{"formula": "NiCu3Zr12", "sg": "I4/mmm, #139", "xc": "LDA", "D(E) averaged from about 0.4 eV below to about 0.4 eV above E_F [states/eV per atom]": 0.954}
{"formula": "AlZnAgPd", "sg": "P4/nmm, #129", "xc": "BEEF-vdW", "D(E) averaged from about 0.4 eV below to about 0.4 eV above E_F [states/eV per atom]": 0.264}
{"formula": "CoFeRu4Sc6", "sg": "P4/mmm, #123", "case": "ε_[100] = +1%, uniaxial", "xc": "r²SCAN", "D(E) averaged from about 0.4 eV below to about 0.4 eV above E_F [states/eV per atom]": 0.684, "spin polarization P close to the Fermi level [%]": -28.04, "largest on-site spin moment [μ_B]": 2.783}
{"formula": "Au4V", "sg": "C2/m, #12", "case": "+3% equibiaxial strain in (100)", "xc": "LDA", "D(E) averaged from about 0.4 eV below to about 0.4 eV above E_F [states/eV per atom]": 0.814, "largest on-site spin moment [μ_B]": 2.159, "measured": "unstrained Au4V (I4/m): ordered moment 1 μB (for V, pulsed-field magnetization)"}
{"formula": "GaAlIn2Sc8", "sg": "Imm2, #44", "case": "+4.5% equibiaxial strain in (100)", "xc": "OFR2", "D(E) averaged from about 0.4 eV below to about 0.4 eV above E_F [states/eV per atom]": 1.123}
{"formula": "RhAg7", "sg": "Fm-3m", "xc": "vdW-DF2", "D(E) averaged from about 0.4 eV below to about 0.4 eV above E_F [states/eV per atom]": 0.411}
{"formula": "PdPt3Se8", "sg": "R-3m, #166", "xc": "rev-vdW-DF2", "D(E) averaged from about 0.4 eV below to about 0.4 eV above E_F [states/eV per atom]": 0.214}
{"formula": "Ag2Zn5Al", "sg": "Pbam", "xc": "WC", "D(E) averaged from about 0.4 eV below to about 0.4 eV above E_F [states/eV per atom]": 0.273}
{"formula": "TaW3Se8", "sg": "Imm2", "case": "+1.5% uniaxial strain along [100]", "xc": "r2SCAN+rVV10", "D(E) averaged from about 0.4 eV below to about 0.4 eV above E_F [states/eV per atom]": 0.251}
{"formula": "GeSi3C3", "sg": "R3m, #160", "case": "at 2.5 gigapascals", "xc": "MS-B86bl", "D(E) averaged from about 0.4 eV below to about 0.4 eV above E_F [states/eV per atom]": 0.172}
{"formula": "Sn2AuPdNi2", "sg": "P4/nmm, #129", "xc": "HSEsol", "D(E) averaged from about 0.4 eV below to about 0.4 eV above E_F [states/eV per atom]": 0.423}
{"formula": "Re2Nb2S5Te3", "sg": "P3m1, #156", "case": "+2% biaxial strain parallel to (0001), zero out-of-plane strain", "xc": "BEEF-vdW", "D(E) averaged from about 0.4 eV below to about 0.4 eV above E_F [states/eV per atom]": 0.801, "elastic strain energy [meV atom⁻¹]": 6.023, "average of the two in-plane principal stresses (tension taken as positive) [GPa]": 2.108}
{"formula": "CrAsSiO", "sg": "Pmmn", "case": "spins up-down-up-down", "xc": "GGA-PBEsol", "remark": "doubtful", "D(E) averaged from about 0.4 eV below to about 0.4 eV above E_F [states/eV per atom]": 0.301}
{"formula": "Al12AuPtSr2", "sg": "I4/mmm, #139", "xc": "mBEEF", "D(E) averaged from about 0.4 eV below to about 0.4 eV above E_F [states/eV per atom]": 0.231}
{"formula": "Ag4V", "sg": "C2/m, #12", "xc": "HSE", "D(E) averaged from about 0.4 eV below to about 0.4 eV above E_F [states/eV per atom]": 0.266, "largest on-site spin moment [μ_B]": 2.698}
{"formula": "PdTiGe", "sg": "Pnma, #62", "case": "-1% equibiaxial strain in (100)", "xc": "GGA-PBEsol", "D(E) averaged from about 0.4 eV below to about 0.4 eV above E_F [states/eV per atom]": 0.447, "elastic strain energy [meV atom⁻¹]": 2.876, "average of the two in-plane principal stresses (tension taken as positive) [GPa]": -3.008}
{"formula": "Al8Ag2Ni2W3Ru", "sg": "Fmmm, #69", "case": "cell parameters taken from RuW3Ni2Cu2Al8", "xc": "GGA-PBEsol", "D(E) averaged from about 0.4 eV below to about 0.4 eV above E_F [states/eV per atom]": 0.437, "Hill-averaged shear modulus G_H [GPa]": 79.51, "VRH-averaged elastic modulus E [GPa]": 211.2, "Voigt-Reuss-Hill Poisson ratio ν_VRH": 0.329, "polycrystalline P-wave velocity [km/s]": 5.812, "transverse sound velocity v_t of the polycrystalline aggregate [km/s]": 2.937}
{"formula": "MgZn2-type Os2Pu", "xc": "r²SCAN", "remark": "doubtful", "D(E) averaged from about 0.4 eV below to about 0.4 eV above E_F [states/eV per atom]": 1.297, "spin polarization P close to the Fermi level [%]": 38.69, "largest on-site spin moment [μ_B]": 4.652}
{"formula": "Al3Ga2O8", "sg": "C2/m, #12", "case": "ε_[100] = -0.5%, uniaxial", "xc": "GGA-PBEsol", "D(E) averaged from about 0.4 eV below to about 0.4 eV above E_F [states/eV per atom]": 0.382, "elastic strain energy [meV atom⁻¹]": 0.162, "stress along the uniaxial loading direction (positive for tension) [GPa]": -0.941}
{"formula": "Re2Mo2S7Se", "sg": "P3m1, #156", "case": "at 1.5 gigapascals", "xc": "vdW-DF3-opt1", "D(E) averaged from about 0.4 eV below to about 0.4 eV above E_F [states/eV per atom]": 0.518}
{"formula": "Pt4TiS4Se6", "sg": "P3m1, #156", "xc": "LDA", "D(E) averaged from about 0.4 eV below to about 0.4 eV above E_F [states/eV per atom]": 0.244}
{"formula": "Pb11SnAu2Ni6", "sg": "Pm, #6", "xc": "HSE12", "D(E) averaged from about 0.4 eV below to about 0.4 eV above E_F [states/eV per atom]": 0.347}
{"formula": "CuNpCsS3", "sg": "Cmcm, #63", "case": "ε_[010] = +2%, uniaxial", "xc": "GGA-PBEsol", "D(E) averaged from about 0.4 eV below to about 0.4 eV above E_F [states/eV per atom]": 0.996, "spin polarization P close to the Fermi level [%]": 99.99, "largest on-site spin moment [μ_B]": 2.921, "elastic strain energy [meV atom⁻¹]": 1.214, "stress along the uniaxial loading direction (positive for tension) [GPa]": 0.810}
{"formula": "Co8AgNiPt2", "sg": "P2/m, #10", "case": "cell parameters taken from Pt2NiAgCu8", "xc": "HSE", "D(E) averaged from about 0.4 eV below to about 0.4 eV above E_F [states/eV per atom]": 0.281, "spin polarization P close to the Fermi level [%]": -41.25, "largest on-site spin moment [μ_B]": 2.330}
{"formula": "AgMnTiS4", "sg": "Imma", "case": "+3% biaxial strain in the (001) plane", "xc": "HSE", "D(E) averaged from about 0.4 eV below to about 0.4 eV above E_F [states/eV per atom]": 0.207, "largest on-site spin moment [μ_B]": 4.053}
{"formula": "NpSn3", "sg": "P4/mmm", "case": "+1.5% biaxial strain in the (100) plane, other dimensions held", "xc": "MGGAC", "D(E) averaged from about 0.4 eV below to about 0.4 eV above E_F [states/eV per atom]": 0.496, "largest on-site spin moment [μ_B]": 3.828, "measured": "unstrained NpSn3 (AuCu3 type, Pm-3m): ordered moment 0.29 μB (for Np, from Mössbauer effect, not neutrons)"}
{"formula": "Fe2Sr3O4I2", "sg": "I4/mmm, #139", "xc": "LDA", "D(E) averaged from about 0.4 eV below to about 0.4 eV above E_F [states/eV per atom]": 0.408, "spin polarization P close to the Fermi level [%]": -73.38, "largest on-site spin moment [μ_B]": 2.875}
{"formula": "VBaAs2O8", "sg": "C2/m, #12", "case": "at 15 gigapascals", "xc": "AM05", "D(E) averaged from about 0.4 eV below to about 0.4 eV above E_F [states/eV per atom]": 0.217, "spin polarization P close to the Fermi level [%]": 95.91, "largest on-site spin moment [μ_B]": 0.925}
{"formula": "In2ScSiS2", "sg": "C2/c, #15", "xc": "r²SCAN", "D(E) averaged from about 0.4 eV below to about 0.4 eV above E_F [states/eV per atom]": 0.239}
{"formula": "NiCu3Ta12", "sg": "I4/mmm, #139", "xc": "r2SCAN+rVV10", "D(E) averaged from about 0.4 eV below to about 0.4 eV above E_F [states/eV per atom]": 0.819}
{"formula": "IrTi", "sg": "Pmma, #51", "xc": "WC", "D(E) averaged from about 0.4 eV below to about 0.4 eV above E_F [states/eV per atom]": 0.817}
{"formula": "Sn5Mg2S5Se2", "sg": "R3m, #160", "case": "-0.8% equibiaxial strain in (10-10)", "xc": "HSE", "D(E) averaged from about 0.4 eV below to about 0.4 eV above E_F [states/eV per atom]": 0.037}